DFT results

Compound  Symmetry  Method  Remark  Result  measured
B31 NiSi  -  OFR2  -  mean atomic volume 11.9 Å³ per atom  volume = 12.09 Å³/atom (diffraction)
intermetallic Ti4Mn3Rh  P4/mmm  MACE-MPA-0 (machine-learned potential)  -  c44 57.83 GPa; Poisson's ratio (Voigt–Reuss–Hill average) 0.314; aggregate compressional wave velocity VP 6.201 km/s; transverse elastic wave velocity in the polycrystal 3.231 km/s; elastic Debye temperature θD 450.9 K  -
rubidium potassium barium antimonide (RbKBa2Sb2)  P-6m2  SevenNet-l3i5 (machine-learned potential)  -  c44 7.80 GPa; Poisson's ratio (Voigt–Reuss–Hill average) 0.314; aggregate compressional wave velocity VP 2.653 km/s; transverse elastic wave velocity in the polycrystal 1.380 km/s; elastic Debye temperature θD 133.7 K  -
Sc5Co4Pb  P4/mmm  HSE06  doubtful: it relaxed to a cell whose proportions differ from the given one's by over 8%  magnetization M 0.21 Bohr magnetons per atom  -